| Formula | Symmetry | System | Theory | Result | expt. |
|---|---|---|---|---|---|
| SrTiGeO5 | P21/c | - | PBEsol | shortest center-to-vertex distance in the Sr coordination polyhedron 2.440 Å; largest Sr–ligand distance in the first coordination shell 2.617 Å | - |
| high quartz (silicon dioxide) | - | -0.5% uniaxial strain along [0001] | r2SCAN | average volume per atom 13.7 A^3/atom | unstrained SiO2 (P6222): volume 13.23 Å³/atom (diffraction) |
| 19H-carborundum | - | +2.4% biaxial strain in the (0001) plane | r2SCAN | hole eff. mass (directional harmonic avg.) 0.503 m_0 | unstrained SiC (6H, P63mc): hole mass 1 m_e (single overall value) |
| SrAlGeH | P3m1 | - | RPBE | average volume per atom 20.5 A^3/atom | - |
| TiNbCo4Al2 | Pmm2 | -1% uniaxial strain along [001] | PBEsol | D(E) averaged from about 0.2 eV below to about 0.2 eV above E_F 0.917 states/eV per atom; energy relative to the unstrained structure 0.450 meV/atom; σ (uniaxial, tension positive) -1.208 GPa | - |
| InGa4P3As2 | R3m | +1% biaxial strain in the (10-10) plane | MACE-MPA-0+D3(BJ) (machine-learned potential) | average volume per atom 22.6 A^3/atom | - |
| InAuBr2 | P3m1 | - | PBE+D3(BJ) | ρ_calc 6.755 g/cm3; mean nearest-neighbour (NN) spacing 2.849 Å; unit-cell parameter a 4.025 Å; c 16.53 Å; In-site bond length averaged over the 7 nearest neighbours 3.325 Å | - |
| ZrCo6Ge3Si3 | P-6m2 | +0.8% biaxial strain in the (0001) plane | r2SCAN | energy relative to the unstrained structure 1.675 meV/atom; mean in-plane stress σ_∥ (positive = tensile) 2.816 GPa | - |
| Li2PbMgAsPO8 | P3 | - | MACE-MPA-0 (machine-learned potential) | lowest Γ-point phonon frequency excluding acoustic modes (imaginary reported as negative) -55.07 1/cm | - |
| B5Sb3As2 | Imm2 | - | r2SCAN | electron effective mass m* 0.29 m_0 | - |
| CdZn3Se4 | P-43m | - | GLLB-SC | theoretical bandgap 2.03 eV | CdZn3Se4 (alloy, F-43m): band gap 2.46 eV (film, 15 K, photoluminescence) |
| In3Ga4AlSe8 | P3m1 | +1% uniaxial strain along [1-100] | PBE+D3(BJ) | average volume per atom 26.3 A^3/atom | - |